First-principles data

## zincblende SiGe, at 6 GPa
GFN1-xTB (tight binding) results
mean atomic volume: 22 Å^3/atom

## Zn3HgSSeTe2 [Cm]
DFT-PBEsol results
electron effective mass m*: 0.06 m_0

## ZrNb2C2 [Immm]
DFT-PBEsol results
lowest zone-center optical phonon frequency (negative if imaginary): 169.6 cm-1
total EPC strength λ: 0.271
mean free path of electrons at 300 K: 10.87 nm

## Y2TeSeF2 [C2/m]
DFT (r2SCAN) results
mean electronic dielectric constant ε∞: 5.765
direction-averaged n(0): 2.401

## 3R-MoSe2, ε_[1-100] = +1%, uniaxial
TASK results
calculated Eg (direct): 1.689 eV
measured: unstrained MoSe2 (P63/mmc): smallest direct gap 1.47 eV (single crystal, optical absorption)

## MgIn2Se4 [I422]
DFT (r2SCAN) results
calculated Eg (direct): 0.561 eV

## HfMo3Zr2C2N4 [Amm2]
DFT (r2SCAN) results
remark: doubtful: the cell and its end members may not have kept one structure
mixing energy relative to Hf2ZrCN2 and Mo2ZrCN2 in the I4/mmm structure: -10.67 meV/atom

## B19 TiPd [Pmma], +1.2% (100) biaxial strain
DFT (LDA) results
lowest zone-center optical phonon frequency (negative if imaginary): 71.97 cm-1

## Ga2Al3As5 [Cm], under uniaxial strain of -2.4% in the [100] direction, other dimensions fixed
DFT (LDA) results
calculated Eg (direct): 1.365 eV

## LiCaCoH6 [F-43m], +1% (110) biaxial strain
DFT-PBEsol results
remark: without LO-TO splitting
ω_max(Γ): 1884 cm-1

## Sc4InN5 [I4/m]
DFT-PBEsol results
elastic stiffness c13: 120.4 GPa
elastic stiffness c33: 377.6 GPa
elastic stiffness c44: 153.9 GPa
Hill-averaged Poisson ratio: 0.219
longitudinal sound velocity vl (polycrystalline): 8.640 km/s
transverse wave speed cT in a polycrystalline solid: 5.182 km/s

## Y3Ag2 [Cmmm]
DFT-PBEsol results
formation energy: -0.2 eV/atom

## Na2HgSiS2Se2 [Fmm2]
DFT-PBEsol results
lowest zone-center optical phonon frequency (negative if imaginary): 28.48 cm-1

## CSi3Ge4 [R3m]
DFT (r2SCAN) results
crystal density: 4.211 g/cm3
average nearest-neighbor distance: 2.247 Å
unit cell dimension a: 3.774 Å
unit cell dimension c: 37.10 Å
average nearest-neighbor distance at the 4-coordinate C site: 2.194 Å

## Sr2LaNbO6 [C2/m]
BEEF-vdW results
directional harmonic mean hole mass ⟨1/mh*⟩⁻¹: 3.545 m_0

## CuAlSnTe4 [I-4]
hybrid DFT (HSE06) results
remark: without LO-TO splitting
ω_max(Γ): 306 cm-1

## TiSi3C4 [P3m1]
DFT-PBEsol results
direction-averaged n(0): 3.197

## Cs4SnPb3Sb4 [P3m1]
DFT-PBEsol results
elastic stiffness c33: 25.92 GPa
elastic stiffness c44: 14.43 GPa
largest normal-mode wavenumber at the simulation cell's Brillouin-zone center: 148.9 cm-1
mixing energy relative to CsSnSb and CsPbSb in the P3m1 structure: 0.489 meV/atom
Hill-averaged Poisson ratio: 0.280
longitudinal sound velocity vl (polycrystalline): 2.436 km/s

## Sc2HfGa5 [I4mm]
hybrid DFT (HSE06) results
near-Fermi-level density of states (DOS, window half-width ≈ 0.2 eV): 0.288 states/eV per atom

## BaPt2Zn2 [I4/mmm]
CHGNet 0.3.0 (machine-learned potential) results
lowest zone-center optical phonon frequency (negative if imaginary): 27.42 cm-1

## VIr [I41/amd]
HISS results
calculated band gap Eg: 0.0 eV

## Ti2MoCu [Fm-3m]
DFT-PBEsol results
near-Fermi-level density of states (DOS, window half-width ≈ 0.2 eV): 0.786 states/eV per atom
⟨vF⟩: 3.661 10⁵ m/s
Voigt–Reuss–Hill shear modulus: 66.49 GPa
aggregate Young's modulus Y (VRH): 176.3 GPa
elastic stiffness c11: 238.3 GPa
elastic stiffness c12: 134.1 GPa

## InAl3O6 [Cm]
DFT-PBEsol results
electron effective mass m*: 0.34 m_0

## MgHfN2 [I41/amd], ε_[100] = +1.2%, uniaxial
DFT-PBEsol results
total energy per atom referenced to zero strain: 1.740 meV/atom
uniaxial stress (+ tensile, − compressive): 4.316 GPa